Calculated properties

[r2SCAN] cubic nickel disilicide (Fm-3m, No. 225): intrinsic resistivity at 300 K = 11.5 μΩ cm [experimental value: resistivity = 50 μΩ cm (295 K)]
[MACE-MPA-0 (machine-learned potential)] tetragonal Ti-Cu compound Ti3Cu (P4/mmm, No. 123): lowest Γ-point phonon frequency excluding acoustic modes (imaginary reported as negative) = 130.2 cm-1